HfSi<sub>4</sub>C<sub>5</sub> (P3m1, No. 156)
functional: PET-OMat-S (machine-learned potential)
remark: without LO-TO splitting
highest zone-center phonon: 885 cm⁻¹

ordered Sn<sub>0.25</sub>Si<sub>0.25</sub>Ge<sub>0.5</sub> (P3m1, No. 156)
functional: DFT-LDA
volume: 24.1 Å³ per atom

CoFe (Pm-3m, No. 221)
functional: DFT (PBEsol)
remark: doubtful: the cells may differ in a second way, such as a distortion that only some of them made, so their differences needn't come from the stated change
volume: 10.9 Å³ per atom
experiment: volume = 11.66 Å³/atom (diffraction)

MoWSSe3 (P3m1)
functional: PBE+D3(BJ)
density: 7.924 g/cm³
mean distance to the nearest neighbour: 2.490 Å
lattice constant a: 3.246 Å
lattice constant c: 12.61 Å
mean distance from the Mo site to its 6 nearest neighbours: 2.521 Å

ScBiAl<sub>2</sub>O<sub>6</sub> (R3, No. 146), uniaxial strain ε = -0.8% along [0001]
functional: DFT (PBE)
hole mass (harmonic mean over directions): 1.678 m_e
energy relative to the unstrained cell: 0.539 meV/atom
uniaxial stress, positive in tension: -1.678 GPa

Eu<sub>2</sub>CoC<sub>4</sub> (Ibam, No. 72)
functional: PBE+U
magnetic moment: 1.98 μB per atom

TaCoRe (P3m1)
functional: MACE-MPA-0 (machine-learned potential)
lowest optical phonon at the zone centre (negative if imaginary): 51.24 cm⁻¹

Cu<sub>3</sub>Al<sub>3</sub>N<sub>2</sub>F<sub>6</sub> (P-4m2, No. 115), under an applied pressure of 2 GPa
functional: PET-MAD-S 1.6 (machine-learned potential)
volume: 10.1 Å³ per atom

AuCu<sub>3</sub>O<sub>2</sub> (R-3m, No. 166)
functional: r2SCAN+D4
electron effective mass: 1.03 electron masses

BaPr<sub>2</sub>MnS<sub>5</sub> (I4/mcm, No. 140)
functional: DFT (PBE)
lattice constant a: 7.960 Å
lattice constant c: 13.69 Å
experiment: a = 7.887, c = 13.8 Å (diffraction)

cubic perovskite BaTiO<sub>3</sub>, (001) in-plane biaxial strain of -0.75%
functional: optB88-vdW
electron effective mass: 0.59 electron masses
experiment: BaTiO3 (P4mm): electron mass = 6.5 m_e (n-type)

zinc-blende GaN, under an applied pressure of 4 GPa
functional: DFT (PBE)
mean electronic relative permittivity: 5.797
experiment: GaN (zincblende, F-43m) at ambient pressure: electronic permittivity = 5.3 (300 K)

ScNbO<sub>4</sub> (Cmmm, No. 65), at the lattice parameters of GaNbO<sub>4</sub>
functional: DFT (PBE)
remark: without LO-TO splitting
highest zone-center phonon: 849 cm⁻¹

La<sub>5</sub>Co<sub>4</sub>HgGa<sub>15</sub> (I4mm, No. 107)
functional: DFT (PBE)
volume: 19.8 Å³ per atom

CsPbCl<sub>3</sub> (R3m, No. 160), (0001) in-plane biaxial strain of +1%
functional: HSE06@PBE
computed smallest direct gap: 2.455 eV

Tl2TeCl6 (Fm-3m), +2% uniaxial strain along [001]
functional: PET-MAD-S 1.6 (machine-learned potential)
lowest optical phonon at the zone centre (negative if imaginary): -46.66 cm⁻¹